| crystal | space group | case | theory | remark | result | expt. |
|---|---|---|---|---|---|---|
| monoclinic SnTl₂F₂Cl₄ | C2/m | under biaxial strain of +2% in the (001) plane, other dimensions fixed | rev-vdW-DF2 | - | effective mass of electrons 0.90 m_0 | - |
| tetragonal Ni₁₂CoFe₃ | P4/mmm | - | r2SCAN+rVV10 | - | total magnetic moment per atom 1.26 μ_B/atom | - |
| tetradymite (Bi₂Te₂S) | R3̄m | under +4.5% shear between [11̄00] and [0001] | HSE06+D3 | - | calculated minimum vertical band gap 0.700 eV; strain energy E_s 2.249 meV per atom; σ_shear 0.429 GPa | unstrained Bi2Te2S (R-3m): band gap 0.22 eV (polycrystal, from the Seebeck coefficient against temperature) |
| orthorhombic lithium ruthenate | Immm | - | HSE06 | - | largest local spin magnetic moment μ_spin 1.498 Bohr magnetons | - |
| triclinic Li₂BaSiS₃Se | P1 | - | HSE06 | - | calculated minimum vertical band gap 3.464 eV; median of the optical transition energies 7.644 eV | - |
| tetragonal V₂Zr₃C₃N₂ | I4/mmm | - | r2SCAN+SOC | doubtful: it includes the strain energy of another functional's geometry | enthalpy of formation -1.12 eV per atom | - |
| rhombohedral VMn₃Ag₃S₈ | R3̄m | +0.75% isotropic strain within the (0001) plane | r2SCAN | - | total magnetic moment per atom 0.87 μ_B/atom | - |
| tetragonal lanthanum antimonide | P4/mmm | - | PET-OMat-S (machine-learned potential) | - | min. optical phonon freq. at Γ (imag. as negative) 71.10 cm^-1 | - |
| orthorhombic Sn₄PtIrCaSr | Amm2 | -0.5% isotropic strain within the (001) plane | HSE06 | - | atomic volume 23.3 A^3/atom | - |
| trigonal zinc oxide | P3m1 | +3.6% isotropic strain within the (0001) plane | BLYP | - | m_h* (harmonic average over directions) 0.492 m_0; strain energy E_s 23.68 meV per atom; ⟨σ_∥⟩ (tension positive) 7.705 GPa | unstrained ZnO (wurtzite, P63mc): hole mass 0.59 m_e |
| trigonal Sn₆Ge₅C | P3m1 | - | PET-MAD-S 1.6 (machine-learned potential) | - | bulk modulus B 51 GPa | - |
| Ni2CuGa | P4/mmm | - | PBEsol | - | atomic volume 11.2 A^3/atom | - |